r2SCAN gives rocksalt SmBi a formation energy of -1.19 eV per atom. As measured, it has a formation enthalpy of -215.9 kJ/mol, or -1.119 eV/atom (powder, 300 K, direct isoperibolic reaction calorimetry).
PBEsol, harmonic gives PbMgO3 (R3c) (element: Pb) a root-mean-square displacement of Pb along one axis at 298 K by PBEsol of 0.065 Å.
PBE predicts that Ag₂CuMnO₄ (C2/m) has a formation energy of -0.83 eV per atom.
r2SCAN gives Na₂MnP (Cmcm) a magnetic moment of 0.00 μB per atom.
PBE+U gives Ba₄CoO₅ (P4/nmm) a formation energy of -2.47 eV per atom.
r2SCAN+rVV10 predicts that NaScS₂ (R-3m) has a volume of 19.8 Å³ per atom.
r2SCAN+rVV10 gives double perovskite Ba₂NiMoO₆ a formation energy of -2.59 eV per atom.
r2SCAN+rVV10 predicts that Hf2As3PS4 (R3m) has a calculated band gap of 0.00 eV.